First-principles data

| Formula | Symmetry | Case | measured | Method | Remark | Valence band maximum below the vacuum level [eV] |
|---|---|---|---|---|---|---|
| (11-20) ordered Sc0.5In0.5N surface | #156 | 5.3 Å film | - | HSEsol | - | 5.1 |
| (11-20) wurtzite AlAs surface | #186 | 4.0 Å film | AlAs (F-43m): ionisation energy = 6 eV | GGA-PBE | - | 5.7 |
| Mg2AsI | P3m1 | (11-20) surface, 6.2 Å film | - | DFT-LDA | - | 5.1 |
| WSeTe | #186 | isolated sheet, 2 layers | - | r2SCAN+rVV10 | doubtful | 5.5 |
| (010) GeSi2N4 surface | #11 | 7.4 Å film | - | GGA-PBE | - | 5.8 |
| HfZrSeS3O2 | - | sheet | - | GGA-PBE | doubtful | 5.3 |
| BiSbTe3 | #10 | isolated sheet, 2 layers | - | PBE+D3(BJ) | - | 4.8 |
| HfZrO4 | I41/a | (110) surface, 5.4 Å film | - | GGA-PBE | - | 5.5 |
| (10-10) hexagonal GaInO3 surface | - | 11.4 Å film | - | GGA-PBEsol | - | 6.0 |
| TiO2-II | Pbcn | (010) surface, 11.2 Å film | TiO2 (anatase, I41/amd): ionisation energy = 7.3 eV (valence band maximum relative to vacuum) | HSE | - | 8.1 |
| MoW2S3Se3 | - | isolated sheet | - | r²SCAN | doubtful | 5.6 |
| (100) SnTiSr2O6 surface | #87 | 11.2 Å film | - | DFT-LDA | - | 6.6 |
| (110) B3 AlSb surface | - | 8.7 Å film | ionisation energy = 5.22 eV ((110) face) | HSE | - | 5.3 |
| PtZrSn2Te2S2Se4 | - | isolated sheet | - | GGA-PBEsol | doubtful | 5.2 |
| (11-20) alpha-NaFeO2-type HfSrN2 surface | - | 6.6 Å film | - | DFT-LDA | - | 3.0 |
| skippenite (Bi2Se2Te) | #166 | isolated sheet, 3 layers | - | DFT-LDA | - | 5.6 |
| Ga2AlP3 | Imm2 | (010) surface, 11.7 Å film | - | DFT-LDA | - | 5.6 |
| (010) Bi3SbS2Te4 surface | #8 | 4.2 Å film | - | BLYP | - | 4.3 |
| ordered MoTe0.5S1.5 | - | isolated sheet | - | HSE03 | - | 5.7 |
| Bi2Mg2Ca | - | thin (11-20)-oriented layer, about 10 Å thick | - | DFT-LDA | - | 4.4 |
| (010) ordered Ga0.6Al0.4As0.8Sb0.2 surface | #44 | 4.1 Å film | - | GGA-PBE | - | 4.9 |
| CdCl2-type NiCl2 | - | isolated sheet, 4 layers | - | rev-vdW-DF2 | - | 6.6 |
| ordered BiSbS1.5Te1.5 | - | isolated sheet | - | WC | doubtful | 6.0 |
| GaAl3In2Se4S2 | - | isolated sheet | - | r²SCAN | doubtful | 6.1 |
| (010) VTaO5 surface | #11 | 9.3 Å film | - | HSE | - | 7.4 |
| (001) ZnMg2O3 surface | #71 | 4.5 Å film | - | HSE06@PBE | - | 5.3 |
| (110) PbYPS surface | #123 | 5.8 Å film | - | GGA-PBE | - | 3.2 |
| (110) zinc-blende BP surface | - | 9.6 Å film | - | GGA-PBEsol | - | 5.6 |
| Ba3In2O6 | I4/mmm | (101) surface, 12.3 Å film | - | rSCAN | - | 4.7 |
| Si2N2O | Cmc21 | (010) surface, 11.0 Å film | - | HSE | - | 7.5 |
| MoSeTe | Cm | sheet, 2 layers | - | r2SCAN+rVV10 | doubtful | 4.3 |
| Cd5S2Se2Te | I-4m2 | (100) surface, 4.3 Å film | - | GGA-PBE | - | 5.4 |